C33, by material and method

CeIrIn5 (P4/mmm). Calculations give 133 GPa with DFT-r2SCAN. In the lab it is 138.8 GPa (tetragonal, single crystal, 295 K, resonant ultrasound).

1T-TiSe2 (P-3m1). Calculations give 69.71 GPa with DFT (LDA), 45.6 GPa with rVV10, 4.6 GPa with DFT-PBE, 48.2 GPa with vdW-DF3-opt2, 4.1 GPa with PBE0, 40.64 GPa with r²SCAN+D3(BJ), 39.2 GPa with r²SCAN+rVV10 and 30.4 GPa with OFR2. Measurements give 39 GPa (trigonal, single crystal, inelastic neutron scattering).

ferroelectric LiNbO3 (R3c). Calculations give 195.5 GPa with MACE-MPA-0+D3(BJ) (machine-learned potential), 243 GPa with PBE0, 237.1 GPa with DFT-PBEsol, 214 GPa with DFT-PBE, 230 GPa with rev-vdW-DF2, 243 GPa with DFT-HSE06, 229 GPa with vdW-DF-cx and 200.7 GPa with vdW-DF. In the lab it is 245 GPa (trigonal, single crystal, 298 K) and 241.3 GPa (single crystal, congruent composition).

tetragonal SrMoO4. Calculations give 100.1 GPa with PET-OMAD-S (machine-learned potential), 114.2 GPa with DFT (LDA), 104.4 GPa with DFT-PBEsol, 93.11 GPa with PET-OMat-S (machine-learned potential) and 108.5 GPa with DFT-r2SCAN. Experiment gives 104 GPa (tetragonal, single crystal, 298 K), 104.19 GPa (single crystal) and 104.2 GPa (tetragonal).

alpha-MoSi2 (I4/mmm). Calculations give 556 GPa with DFT-HSE06, 526 GPa with OFR2, 525 GPa with DFT-PBEsol, 510 GPa with vdW-DF-cx, 494 GPa with DFT-PBE, 538 GPa with DFT (LDA), 563 GPa with PBE0 and 541 GPa with DFT-r2SCAN. In the lab it is 514.5 GPa and 514 GPa (C11b, single crystal, 0 K values).

HgIn2Te4 (I-42m). Calculations give 36.56 GPa with DFT-r2SCAN, 35.8 GPa with PBE0, 38.2 GPa with r²SCANh, 34.8 GPa with DFT-HSE06, 44.4 GPa with DFT (LDA), 24.6 GPa with RPBE, 40.7 GPa with r²SCAN+rVV10 and 28.3 GPa with vdW-DF2. Measurements give 44.7 GPa (defect stannite, single crystal, ultrasonic pulse superposition).

eskolaite (Cr2O3). Calculations give 372 GPa with SCAN, 324 GPa with DFT-PBE, 370 GPa with DFT-HSE06, 357 GPa with DFT-r2SCAN, 352 GPa with DFT-PBEsol, 371 GPa with PBE0, 396 GPa with DFT (LDA) and 362 GPa with r²SCAN+D3. Experiment gives 362 GPa (eskolaite, 298 K).

hcp Os. Calculations give 911 GPa with r²SCAN+D3, 891.8 GPa with DFT-PBEsol, 825.4 GPa with DFT-PBE, 919 GPa with DFT (LDA), 1030 GPa with HSE06+D3, 954 GPa with PBE0, 889 GPa with DFT-r2SCAN and 902 GPa with r²SCAN+D4. Experiment gives 819.9 GPa (single crystal, 300 K).

CuAl2-type Zr2Ni. Calculations give 156 GPa with BEEF-vdW, 159 GPa with DFT-PBE, 160 GPa with DFT-r2SCAN, 167 GPa with r²SCAN+D3, 169 GPa with optB86b-vdW, 187 GPa with DFT (LDA), 181 GPa with revPBE+D3 and 175 GPa with DFT-PBEsol. Measurements give 147 GPa (CuAl2 (C16) type).

CuAl2-type FeGe2. Calculations give 275 GPa with DFT-r2SCAN. Experiment gives 249.4 GPa (single crystal, 293 K).

Ba(NO2)2·H2O (P65). Calculations give 33 GPa with DFT-r2SCAN. Experiment gives 29.9 GPa (single crystal).

CrSi2 (P6422). Calculations give 383.6 GPa with PET-OMAD-S (machine-learned potential), 464.2 GPa with r²SCAN+rVV10, 439.1 GPa with DFT-PBEsol, 353.3 GPa with PET-OMat-S (machine-learned potential), 457.8 GPa with DFT-r2SCAN, 424.6 GPa with MACE-MPA-0 (machine-learned potential), 410.6 GPa with DFT-PBE and 389.6 GPa with PW91. Experiment gives 385.2 GPa (single crystal).